Computed values

r²SCAN+rVV10 gives rhombohedral Ba3Sb2S4Te2 (space group #166) (remark: without LO-TO splitting) a top optical phonon of 259 cm-1.
HSE06 hybrid DFT predicts that Ni4N (space group Pm-3m) has a calculated band gap of 0.00 eV.
HISS+SOC gives monoclinic SnV2O6 (space group #15) (on the lattice of SnNb2O6) a calculated smallest direct gap of 2.016 eV.
r²SCAN+rVV10 gives trigonal ZnNbF6 (space group #149) (remark: doubtful: a missing or small moment may come from starting with too little spin, or none) a density of states within about 0.2 eV of the Fermi level of 1.482 states/eV per atom.
DFT (PBEsol) gives tetragonal NbMoN (space group #129) (+1% biaxial strain in the (001) plane) a lowest optical phonon at the zone centre (negative if imaginary) of 139.8 cm⁻¹.
HSE06 hybrid DFT predicts that tetragonal RuGe2 (space group #140) has a calculated band gap of 0.00 eV.
DFT (PBEsol) gives orthorhombic La2CuPS5 (space group #46) a bulk modulus of 69 GPa.
HSE06 hybrid DFT predicts that Y3IrNi2 (space group P4/mmm) has a volume of 19.4 Å³/atom.
MS0 predicts that monoclinic CsRb2NbSe3Te (space group #8) (+2% uniaxial strain along [010]) has a volume of 41.2 Å³/atom.
DFT (PBEsol) gives cubic Co3PtN (space group #221) a density of states within about 0.2 eV of the Fermi level of 1.022 states/eV per atom, a spin polarisation near the Fermi level of -63.70 % and a largest spin moment on one atom of 1.484 μB.
HSEsol+SOC gives PdIn (space group P63/mmc) a calculated band gap of 0.00 eV. Measurements on PdIn (B2, Pm-3m) find a band gap of 0 eV (a metal, no gap).
DFT (PBEsol) predicts that trigonal AlPbO3 (space group #162) has a lowest optical phonon at the zone centre (negative if imaginary) of 73.62 cm⁻¹.
DFT (PBEsol) predicts that two-layer pseudowollastonite (CaSiO3) (space group #15) (+2% biaxial strain in the (001) plane, other dimensions held) (remark: without LO-TO splitting) has a top optical phonon of 1123 cm-1.
DFT-LDA gives rhombohedral ordered Hg0.4Zn0.6S (space group #160) a bulk modulus of 75 GPa.
HSE06 hybrid DFT gives hexagonal YCo3B2 (space group #191) (at 20 GPa) a volume of 9.7 Å³/atom. In experiments on YCo3B2 (P6/mmm) at ambient pressure, the volume is 11.18 Å³/atom (diffraction).
r²SCAN+rVV10 gives triclinic SnPb5O8 (space group #2) a mean distance from Pb to its 3 nearest neighbours of 2.203 Å.
r²SCAN+rVV10 predicts that rhombohedral MgCd3Pd6Si2 (space group #160) has a density of states within about 0.4 eV of the Fermi level of 0.265 states/eV per atom.
HISS gives tetragonal RuTiAl (space group #107) a calculated band gap of 0.00 eV.
vdW-DF-cx gives tetragonal BaYLiAg (space group #139) a volume of 28.0 Å³/atom.
rVV10 predicts that monoclinic CuBr3 (space group #12) has a density of states within about 0.2 eV of the Fermi level of 1.319 states/eV per atom.
r2SCAN meta-GGA gives hexagonal ScZrSnC (space group #187) a lattice constant a of 3.373 Å, a lattice constant c of 14.72 Å, a density of 6.111 g/cm³ and a mean distance to the nearest neighbour of 2.506 Å.
HSE06 hybrid DFT predicts that hexagonal K3P (space group #194) has a lattice constant a of 5.693 Å, a lattice constant c of 10.07 Å, a density of 1.742 g/cm³ and a mean distance to the nearest neighbour of 3.304 Å. As measured, it has a = 5.691, c = 10.05 Å (Na3As type).
r2SCAN meta-GGA predicts that orthorhombic Rb2Cu2OSe (space group #38) has a density of 3.822 g/cm³, a mean distance to the nearest neighbour of 2.294 Å, a lattice constant a of 4.980 Å, a lattice constant b of 5.112 Å, a lattice constant c of 13.41 Å and a mean distance from the O site to its 2 nearest neighbours of 1.825 Å.
r2SCAN meta-GGA predicts that hexagonal Nb4AuAlC2 (space group #187) has a volume of 14.8 Å³/atom.